Simulation summary

* La3Ru2Cu4 in C2/m, (010) surface, 6.3 Å film: vdW-DF3-opt2 density of states within about 0.2 eV of the Fermi level 0.631 states/eV per atom
* orthorhombic AlInS₃ in Cmc2₁, orthorhombic: DFT (LDA) hole mass (harmonic mean over directions) 0.972 m_e
* tetragonal Al₈In(100) surface in I4/mmm, tetragonal, 13.2 Å thick layer: DFT (r2SCAN) work function 4.18 eV
* AuAlTe2 in I-42d: N12 shear modulus (Hill average) 20.83 GPa, Young's modulus (Hill average) 55.36 GPa, elastic constant C11 72.45 GPa, elastic constant C12 44.84 GPa, elastic constant C13 45.51 GPa, elastic constant C33 69.64 GPa
* orthorhombic AuCu₃Ni₁₀Ir₂ in Pmmm, orthorhombic: DFT (PBEsol) volume 11.5 Å³/atom
* monoclinic Ga₂Pd₆Sc in C2/m, monoclinic: PET-OMAD-S (machine-learned potential) volume 15.0 Å³/atom
* triclinic RbSbS₂ in P-1, triclinic: hybrid DFT (HSE06) lattice constant a 6.674 Å, lattice constant b 6.626 Å, lattice constant c 12.20 Å, density 3.594 g/cm³, mean distance to the nearest neighbour 2.640 Å, shortest distance between two atoms 2.391 Å; vs experimental value: a = 6.473, b = 6.473 Å (experimental cell quoted from the ICSD, on the paper's own axes)
* tetragonal PbCs₂Cl₂Br₂ in I4/mmm, tetragonal: DFT (PBEsol) volume 39.9 Å³/atom